Q: What does rev-vdW-DF2 give for monoclinic Ga2S3?
A: The calculated minimum direct energy gap is 1.694 eV.
In the lab, it shows a band gap of 3.05 eV (monoclinic, single crystal, 300 K, thermoreflectance).

Q: What does DFT-LDA give for Zn3SeTe2 (Imm2, orthorhombic)?
A: The calculated minimum direct energy gap is 0.828 eV.

Task: estimate the HISS result for tetragonal YNbO4 (I41/a).
Answer: calculated minimum direct energy gap 6.585 eV
In experiments on YNbO4 (monoclinic fergusonite, C2/c), the band gap is 4.55 eV (powder, UV-vis diffuse reflectance).

Task: estimate the HSE06 hybrid DFT result for Cd2Mg4TeSe5 (P1, triclinic) (under uniaxial strain of -1% in the [001] direction).
Answer: calculated minimum direct energy gap 2.673 eV

Task: estimate the HSE06 hybrid DFT result for Ca4PbTe5 (I4/mmm).
Answer: calculated minimum direct energy gap 1.731 eV

Task: estimate the vdW-DF2 result for BaV2PdO8 (P-3) (+2% biaxial strain in the (11-20) plane).
Answer: calculated minimum direct energy gap 1.595 eV

Q: What does BLYP give for Sr3PBr3 (Pm-3m, cubic)?
A: The calculated minimum direct energy gap is 1.536 eV.

Task: estimate the rVV10 result for CdMg3S2Te2 (Pm) (-1.5% biaxial strain in the (001) plane).
Answer: calculated minimum direct energy gap 0.747 eV